Compound  Symmetry  System  measured  Theory  Remark  Result
rhombohedral Y2Ni2Se  R-3m, #166  -  -  HSE06  -  DOS near EF (about ±0.2 eV) 0.330 states/eV per atom; electron spin polarization in an energy window around EF 6.39 %; maximum local spin moment 0.505 Bohr magnetons
tetragonal CaTi2Ir2  I4/mmm, #139  -  -  MACE-MPA-0 (machine-learned potential)  -  C44 33.35 GPa; Voigt-Reuss-Hill Poisson ratio ν_VRH 0.362; longitudinal sound speed in the polycrystalline material 4.298 km/s; polycrystalline transverse sound velocity 1.996 km/s; elastic Debye temperature θD 248.1 K
La6PtSe3S2  P-1  neutral C interstitial, 36-atom cell, from the pure elements  -  PBEsol  -  defect formation energy 2.29 eV
orthorhombic In2MnTeO8  Cmmm, #65  Mg on the In site, 1 in 4  -  r2SCAN+rVV10  -  substitution energy E_sub -0.86 eV
tetragonal Rh8Pt  I4/mmm, #139  -  -  HSE12s  -  calculated electronic band gap 0.00 eV
monoclinic CdAl4SbP3Se  Pm, #6  -  -  WC  doubtful: it includes the strain energy of another functional's geometry  formation energy per atom -0.46 eV per atom
tetragonal TiWN(110)  I41md, #109  6.0 Å film  -  PBEsol  -  E_surf 3.14 J m-2
trigonal Be2HgZnTe4(11-20)  P3m1, #156  6.3 Å film  -  HSE06  -  electron affinity (EA) 3.48 eV
tetragonal Pt5CdP  P4/mmm, #123  neutral P-on-Pt antisite (11-fold site), 28-atom cell  -  HSE06  -  DOS near EF (about ±0.4 eV) 0.237 states/eV per atom
CaLaZnIn  -  (110) film, about 8 Å thick, with Sr for the outermost Ca  -  HSE06  -  calculated electronic band gap 0.00 eV
WMoGe4  -  (110) slab, about 9 Å thick, with V for the outermost Mo  -  HSE06  -  DOS near EF (about ±0.2 eV) 0.328 states/eV per atom; electron spin polarization in an energy window around EF -16.88 %; maximum local spin moment 2.601 Bohr magnetons
tetragonal NbFeNiGa  I-4m2, #119  Zn on the Fe site, 1 in 8  -  MVS  doubtful  maximum local spin moment 2.362 Bohr magnetons
tetragonal CaRhIrSn2(100)  P4/nmm, #129  6.6 Å film  -  PBEsol  -  WF 4.03 eV
rhombohedral Mn4Co8Ga3Al  R-3m, #166  Tl on the Ga site (site 2 of 2), 1 in 9  -  PBEsol  -  unit-cell parameter a 4.001 Å; lattice parameter c 39.23 Å; mean distance between the dopant and its 8 nearest neighbours 2.558 Å; relative change in volume per atom 1.520 %
cubic VW(110)  Fd-3m, #227  8.7 Å film  -  PBEsol  -  DOS near EF (about ±0.2 eV) 1.000 states/eV per atom
BaGa3Si  I4mm  neutral Ga vacancy (5-fold site), 45-atom cell  -  BEEF-vdW  -  DOS near EF (about ±0.4 eV) 0.291 states/eV per atom
orthorhombic AgCu2PS4  Pmn21, #31  -  -  PBEsol  -  50th-percentile optical transition energy 4.181 eV
tetragonal LaPt2Zn2  I4/mmm, #139  -  -  PET-OMAD-S (machine-learned potential)  -  shear modulus (VRH average) 13.56 GPa; Young's modulus (Voigt–Reuss–Hill average) 39.06 GPa; C11 116.6 GPa; C12 100.8 GPa; C13 104.8 GPa; C33 148.8 GPa
orthorhombic Na2HgBr4  Cmmm, #65  neutral Br vacancy (5-fold site), 28-atom cell, from the pure elements  -  PBEsol  -  defect formation energy 2.63 eV
monoclinic Mg3Cu2In2  P2/m, #10  -  -  PBEsol  -  DOS near EF (about ±0.4 eV) 0.334 states/eV per atom
monoclinic AlGaTe2  Cm, #8  -  -  r2SCAN+D3(BJ)  -  atomic volume 30.9 Å^3/atom
cubic Fr2ScAgCl6  Fm-3m, #225  -  -  PET-MAD-S 1.6+D3(BJ) (machine-learned potential)  -  bulk modulus K 31 GPa
orthorhombic RbPdCuF5  Imma, #74  neutral Pd vacancy, 32-atom cell, from the pure elements  -  r²SCAN  doubtful  defect formation energy 1.64 eV
monoclinic LuBiO4  C2/c, #15  neutral He interstitial defect, 24-atom cell, from the pure elements  -  HSE06  -  defect formation energy 0.96 eV
monoclinic strontium yttrium tantalate (Sr2YTaO6)  P21/c, #14  -  optical gap = 4.7 eV (at room temperature, from the onset of optical absorption)  PBE0  -  calculated largest Eg near the Fermi energy 6.279 eV; calculated ε(lowest unoccupied) − ε(highest occupied) 6.279 eV
awaruite (Ni3Fe)  -  (311) facet, 5.3 Å film  -  HSE06  -  calculated electronic band gap 0.00 eV
Mg2CdHgSe4  Cm  (010) surface, 8.6 Å film  -  HSE06  -  mean nearest-neighbour (NN) spacing 2.551 Å; slab thickness d between the centres of the outermost atoms 6.951 Å; min. internuclear distance 2.505 Å
In2GaAs2Sb  P-3m1  Si substituting for Ga, 1 in 4  -  r²SCAN  -  DOS near EF (about ±0.4 eV) 0.427 states/eV per atom
CuInS2  -  (010) film, about 8 Å thick (on the ordered crystal's own axes), with O for the outermost S  -  PBEsol  -  valence band maximum below the vacuum level 4.79 eV
orthorhombic Rb2ZnTe2  Ibam, #72  -  -  DD-RSH-CAM  -  calculated largest Eg near the Fermi energy 3.591 eV; calculated ε(lowest unoccupied) − ε(highest occupied) 3.591 eV
Sb4STe5  -  P on the Te site (site 3 of 3) in a sheet, 1 in 10  -  LDA  doubtful: it includes the strain energy of another functional's geometry  substitution energy E_sub 0.88 eV
tetragonal Y2HfN3(001)  I4/mmm, #139  14.1 Å film  -  PBEsol  -  WF 1.61 eV